Benchmark for half-Heusler YNiBi

Lattice constant a. Calculations give 6.45 Å with r2SCAN, 6.39 Å with PBEsol and 6.483 Å with PBE. In the lab it is 6.412 Å (polycrystal), 6.41 Å (half-Heusler (MgAgAs type), single crystal, X-ray diffraction) and 6.408 Å (powder XRD).